Computed values

r2SCAN run on Ti₂In₂N in P3̄m1, trigonal finished: density = 6.88 g/cm³, energy above competing phases = 123 meV/atom, cohesive energy = 4.64 eV/atom, states at Fermi level = 0.82 per eV per atom
Boltzmann equation in r²SCAN, with Sn's mass set to 91.2 run on orthorhombic calcium metastannate, temperature: 300, mass of: Sn, mass: 91.2 finished: mean lattice thermal conductivity at 300 K by the Boltzmann equation in r2SCAN, with one element's mass changed = 7.09 W/(m K), lattice thermal conductivity in its best direction at 300 K by the Boltzmann equation in r2SCAN, with one element's mass changed = 7.29 W/(m K), lattice thermal conductivity in its worst direction at 300 K by the Boltzmann equation in r2SCAN, with one element's mass changed = 6.74 W/(m K), ratio of the best direction's lattice thermal conductivity to the worst's at 300 K by the Boltzmann equation in r2SCAN, with one element's mass changed = 1.08, mean lattice thermal conductivity with one isotope of each element at 300 K by the Boltzmann equation in r2SCAN, with one element's mass changed = 7.15 W/(m K), mean width of the phonons, as a share of their frequency, at 300 K by the Boltzmann equation in r2SCAN, with one element's mass changed = 1.88 %
r²SCAN+rVV10, with independent particles run on BaIn2Bi in Cmcm finished: film's extinction coefficient k at 193 nm = 1.97, film's refractive index n at 193 nm = 0.67
HSE06+D3 run on BiSbS₃ in Pnma, orthorhombic finished: theoretical band gap = 1.8 eV
r2SCAN run on indium(II) sulfide in I4/mmm, tetragonal (remark: without LO-TO splitting) finished: highest zone-center phonon frequency = 302 cm-1; vs observed: InS (Pnnm): highest zone-centre phonon = 317.6 cm⁻¹ (single crystal, 300 K, Raman scattering)
HSE06 run on ordered Mg₀.₁₂₅Zn₀.₈₇₅Se in F4̄3m, cubic finished: net magnetic moment = 0.0 μB/atom
r²SCAN, for the best-conducting or the mean polarisation run on YZr2Sn in Fm-3m (remark: above a zero of ε1 at 0.48 eV that is too damped to count) finished: energy of the lowest plasmon for the best-conducting or the mean polarisation = 14.98 eV
Boltzmann equation in r²SCAN run on Zn2OSe in I-42d finished: share of the lattice thermal conductivity that is tunnelling between modes at 300 K by the Boltzmann equation in r2SCAN = 1.43 %, ratio of the best direction's lattice thermal conductivity to the worst's at 300 K by the Boltzmann equation in r2SCAN = 1.13, lattice thermal conductivity in its worst direction at 300 K by the Boltzmann equation in r2SCAN = 10.82 W/(m K), mean width of the phonons, as a share of their frequency, at 300 K by the Boltzmann equation in r2SCAN = 1.04 %, mean lattice thermal conductivity in r2SCAN at 300 K = 11.3 W/(m K)
r²SCAN+rVV10 run on Ti₄GaC₂ in P6₃/mmc, hexagonal finished: shear modulus = 93 GPa, Young's modulus = 232 GPa
optB86b-vdW run on tetratin triphosphide in R3̄m, rhombohedral finished: density = 5.77 g/cm³, energy above competing phases = -15 meV/atom, states at Fermi level = 0.27 per eV per atom; vs observed: density = 5.87 g/cm³ (As3Sn4 type, X-ray diffraction)
optB86b-vdW run on β-molybdenum monoboride finished: volume = 10 Å³/atom; vs observed: MoB (I41/amd): volume = 10.23 Å³/atom (diffraction)
r2SCAN run on orthorhombic perovskite PrRuO₃ finished: formation energy = -2.3 eV/atom